Compound	Space group	Case	expt.	Functional	Electron affinity [eV]
In3Al2As5(100) surface	Imm2	8.4 Å film	-	DFT (LDA)	4.23
baddeleyite-type TaNO(010) surface	-	5.1 Å film	-	r2SCAN+D3(BJ)-ATM	2.30
2H-CuInO2	P63/mmc	(11-20) surface, 8.3 Å film	-	DFT (LDA)	4.75
Mg4I5Br3	Cm	two-dimensional crystal, 1 layer	-	DFT (LDA)	2.92
2H-molybdenum(IV) telluride	P63/mmc	two-dimensional crystal, 1 layer	MoTe2 (P63/mmc): electron affinity = 4.14 eV (film, 5.6 nm, UPS valence edge combined with the Tauc gap)	rSCAN	3.90
magnesium metagermanate(100) surface	C2/m	12.4 Å film	-	DFT-PBEsol	4.99
Na6PbO5	I4mm	(100) surface, 11.7 Å film	-	PBEsol+D3(BJ)	3.48
GaAlN2(11-20) surface	P3m1	4.7 Å film	-	DFT-PBEsol	3.91